Computed values

| Compound | Space group | Case | measured | Functional | Remark | Result |
|---|---|---|---|---|---|---|
| LaFeCuAl$_5$ | Imm2 | - | - | HSE06 | - | volume 17.4 Å³/atom |
| TiSnTaS$_6$ | R3 | - | - | TASK | - | average DOS within approximately ±0.2 eV of the Fermi level 0.194 states/eV per atom |
| Ag$_2$SnS$_2$Te | Cmc2$_1$ | +0.5% axial strain in the [100] direction | - | MACE-MPA-0 (machine-learned potential) | - | volume 27.9 Å³/atom |
| Ta$_3$W | Immm | sheared by +5.4% between the [100] and [010] axes | - | PBEsol | - | average DOS within approximately ±0.2 eV of the Fermi level 0.915 states/eV per atom; average band velocity magnitude at E$_F$ 4.976 10⁵ m/s; ΔE vs. the undeformed cell 9.556 meV atom⁻¹; shear stress component 3.425 GPa |
| CsAuO | Cmcm | - | - | N12 | doubtful | directionally averaged hole effective mass (harmonic mean) 2.004 mₑ |
| Na$_2$ZnSnSe$_4$ | I-42m | - | - | r2SCAN | - | volume 24.3 Å³/atom |
| NaScAg2Cl6 | R3 | at 1.5 GPa | - | HSE06+BSE | - | ground-state direct-exciton binding energy 1.192 eV; lowest bright exciton energy 3.395 eV; RI at 589 nm (incl. excitons) 1.984 |
| Sr$_2$HfPbO$_6$ | R3 | - | - | PBEsol | - | volume 14.1 Å³/atom |
| TiAuAl | P6$_3$/mmc | -1.5% equibiaxial strain in (10-10) | - | LDA+SOC | - | calculated energy gap 0.00 eV |
| Sc2NiCu2 | I4/mmm | - | - | r2SCAN | - | calculated energy gap 0.00 eV |
| ZrTiSe4 | P2/m | - | - | PET-OMat-S (machine-learned potential) | doubtful: it includes the strain energy of another functional's geometry | E$_f$ -1.21 eV/atom |
| silicon monoselenide (SiSe) | Cm | cell parameters taken from SiTe | - | LDA | - | average DOS within approximately ±0.2 eV of the Fermi level 0.073 states/eV per atom |
| andalusite (Al$_2$SiO$_5$) | - | at a pressure of 8 GPa | Al2SiO5 (Pnnm): a = 7.792, b = 7.896, c = 5.553 Å (back-reflection Weissenberg X-ray, on the paper's own axes); Al2SiO5 (andalusite, Pnnm) at ambient pressure: density 3.18 g/cm³ (printed as specific gravity) | r2SCAN | - | cell length a 7.622 Å; b-axis length 7.781 Å; c lattice constant 5.501 Å; theoretical density 3.299 g/cm3; average nearest-neighbour interatomic distance 1.686 Å; minimum distance from Al to its nearest neighbors 1.791 Å |
| LaNiBi$_2$ | P4/nmm | - | - | LDA | doubtful: it includes the strain energy of another functional's geometry | E$_f$ -0.59 eV/atom |
| Ni$_2$Co$_3$RuSi$_4$ | C2/m | - | - | SevenNet-0 (machine-learned potential) | - | Γ-point frequency of the computational cell's topmost phonon branch 459.5 cm⁻¹; total-energy difference E − E(ordered P2/m) 11.28 meV atom⁻¹ |
| UBC | Cmcm | +2.4% biaxial strain in the (001) plane | UBC (Cmcm): a = 3.59, b = 11.978, c = 3.347 Å (X-ray diffraction, on the paper's own axes) | r2SCAN | - | cell length a 3.706 Å; b-axis length 12.20 Å; c lattice constant 3.228 Å; theoretical density 11.87 g/cm3; average nearest-neighbour interatomic distance 1.860 Å; minimum distance from B to its nearest neighbors 1.592 Å |
| C$_4$H$_6$N$_4$O$_3$S$_2$ | P-1 | at a pressure of 3 GPa | - | HSE06+BSE | - | ground-state direct-exciton binding energy 1.520 eV; lowest bright exciton energy 3.534 eV; RI at 589 nm (incl. excitons) 1.960 |
| Pt$_2$HgSn$_4$ | R-3m | - | - | PET-OMAD-S (machine-learned potential) | - | modulus of rigidity (Hill average) 19.37 GPa; isotropic Young's modulus in the Voigt–Reuss–Hill (VRH) scheme 53.90 GPa; stiffness matrix element C11 107.1 GPa; stiffness matrix element C12 69.58 GPa; stiffness matrix element C13 62.43 GPa; stiffness matrix element C33 147.1 GPa |
| Co$_5$Zn$_3$ | Cmmm | - | - | PBEsol+SOC | - | average DOS within approximately ±0.2 eV of the Fermi level 1.351 states/eV per atom; largest single-site spin moment (m$_{max}$) 1.585 μ_B; max. abs. orbital moment on a single atom 0.090 μ_B |
| Co2Ga2Ge | P-3m1 | - | - | r2SCAN | - | volume 13.3 Å³/atom |
| Mn6S4SeTe | Cm | - | - | HSE06 | not the ground state | volume 25.0 Å³/atom |
| Ir$_3$NiSi$_2$ | Ibam | - | - | r2SCAN | - | volume 14.3 Å³/atom |
| Lu$_2$CN$_2$O$_2$ | P-3m1 | - | - | HSE06 | - | calculated energy gap 5.20 eV |
| CdZnS2 | P-4m2 | +0.8% biaxial strain in the (110) plane | - | vdW-DF-cx | - | calculated energy gap 1.51 eV |
| LiLuPdGe | F-43m | - | - | r2SCAN | - | E$_f$ -0.75 eV/atom |
| MnFeZn$_4$ | Immm | sheared by +3.38% between the [100] and [001] axes | - | HISS | - | average DOS within approximately ±0.2 eV of the Fermi level 0.203 states/eV per atom; spin polarization P close to the Fermi level -24.45 %; largest single-site spin moment (m$_{max}$) 4.150 μ_B |
| Ca3BeN2O | P4/mmm | - | - | LAK | - | calculated energy gap 1.87 eV |
| Ba$_2$CoOsO$_6$ | Fm-3m | - | - | MACE-MPA-0 (machine-learned potential) | not the ground state | volume 13.9 Å³/atom |
| AlB$_4$N$_5$ | I-4m2 | ε$_{biax}$ = -1.5% in the (100) plane, all other strains zero | - | RS-DDH | - | calculated energy gap 5.27 eV |
| TaNiAgAl | F-43m | - | - | RPA@r2SCAN | - | E$_f$ 0.05 eV/atom |
| WPtSe$_2$Te$_2$ | - | two-dimensional (2D) nanosheet | - | optB86b-vdW | - | average DOS within approximately ±0.2 eV of the Fermi level 0.462 states/eV per atom |
| Hf$_2$N$_2$Se | Immm | - | - | SevenNet-0+D3(BJ) (machine-learned potential) | - | modulus of rigidity (Hill average) 42.42 GPa; isotropic Young's modulus in the Voigt–Reuss–Hill (VRH) scheme 114.8 GPa; total energy with respect to the P63/mmc structure 95.64 meV atom⁻¹; Poisson's ratio (Hill) 0.353; longitudinal sound velocity v$_l$ (polycrystalline) 4.578 km s⁻¹; polycrystalline transverse sound velocity 2.181 km s⁻¹ |